Computed values

crystal & symmetry & case & theory & remark & result & expt. \\
\hline
NiPt2Au9 & C2/m & -1.5% biaxial strain in the (001) plane & DFT-PBEsol & without LO-TO splitting & top zone-centre optical mode 179 cm^-1 & - \\
TcLiCl$_6$ & C2/m, no. 12 & - & DFT (LDA) & - & N(E) within ~0.2 eV of E$_F$ 1.191 states/eV per atom & - \\
chalcostibite copper antimony disulfide & - & biaxial ε$_∥$ = +1.2%, (100) plane & BEEF-vdW & - & computed electronic band gap 0.74 eV & CuSbS2 (Pnma): optical gap 1.4 eV (taken as an indirect edge, at an unstated temperature, by diffuse reflectance, on a powder) \\
MgAgPdPt & Pmmm, no. 47 & - & SCAN & - & enthalpy of formation -0.50 eV/atom & - \\
TlRbCs$_2$Cl$_4$ & I4/mmm, no. 139 & under uniaxial strain of +2% in the [001] direction & PET-OMAD-S (machine-learned potential) & - & frequency of the lowest Γ-point optical mode (negative values denote imaginary frequencies) -55.07 cm^-1 & - \\
MoNb$_2$Ta$_4$ & Cmmm, no. 65 & - & PET-OMat-S (machine-learned potential) & - & modulus of rigidity (Hill average) 68.22 GPa; Hill-averaged Young's modulus 183.7 GPa; maximum phonon frequency at Γ (simulation cell) 345.9 cm^-1; mixing energy relative to Ta$_4$Nb$_3$ and Ta$_4$Mo$_3$ in the P6/mmm structure -16.34 meV atom⁻¹; VRH Poisson's ratio 0.346; polycrystalline P-wave velocity 4.728 km s⁻¹ & - \\
AgPd$_5$S & P4/mmm, no. 123 & - & hybrid DFT (HSE06) & - & C$_{44}$ 14.97 GPa; VRH Poisson's ratio 0.400; polycrystalline P-wave velocity 4.307 km s⁻¹; transverse wave speed c$_T$ in a polycrystalline solid 1.759 km s⁻¹; Debye temperature from elastic wave velocities 238.2 K & - \\
Pt$_3$SnZrSe$_{10}$ & P3m1, no. 156 & pressurized to 1.5 GPa & HSE06+D3(BJ) & - & N(E) within ~0.4 eV of E$_F$ 0.089 states/eV per atom & - \\
B2NP & I-42d & -1% uniaxial strain along [100] & DFT (r2SCAN) & - & lattice parameter c 8.139 Å; D$_{calc}$ 3.236 g/cm^3; ⟨d$_{NN}$⟩ 1.710 Å; minimum distance from B to its nearest neighbors 1.638 Å; distance from boron to the furthest atom in its first coordination sphere 1.643 Å; mean ε$_{trans}$ 0.191 % & - \\
monocalcium aluminate (CaAl$_2$O$_4$) & P2$_1$/m, no. 11 & +1.6% (001) biaxial strain, out-of-plane dimension fixed & DFT (r2SCAN) & - & total energy per atom referenced to zero strain 7.184 meV atom⁻¹; mean biaxial stress (tension positive) 6.730 GPa & - \\
tantalum dioxyfluoride (TaO$_2$F) & Imma, no. 74 & - & hybrid DFT (HSE06) & - & computed electronic band gap 4.13 eV & TaO2F (Pm-3m): optical gap 4.1 eV (powder, diffuse reflectance) \\
Pt$_2$PdSb$_2$ & R$\bar{3}$m, no. 166 & under uniaxial strain of +2% in the [1$\bar{1}$00] direction, other dimensions fixed & hybrid DFT (HSE06) & - & computed electronic band gap 0.00 eV & - \\
MgPb3Sn2Se6 & C2/m & at 4 GPa & hybrid DFT (HSE06) & - & computed E$_g$ (direct) 0.287 eV & - \\
silver gallium selenide (AgGaSe$_2$) & P4$_2$/m, no. 84 & - & hybrid DFT (HSE06) & - & computed electronic band gap 3.21 eV & AgGaSe2 (chalcopyrite, I-42d): band gap 1.8 eV (298 K) \\
GeSi$_{11}$C$_2$ & R3m, no. 160 & - & hybrid DFT (HSE06) & - & enthalpy of formation 0.28 eV/atom & - \\
V$_2$W$_4$CN$_5$ & P3m1, no. 156 & constrained to the Nb$_4$V$_2$CN$_5$ lattice & PBEsol+DMFT & - & maximum PM-phase persistent d-shell moment 0.538 μ_B; max. instantaneous d moment 1.864 μ_B; m*/m$_{band}$ 1.298 & - \\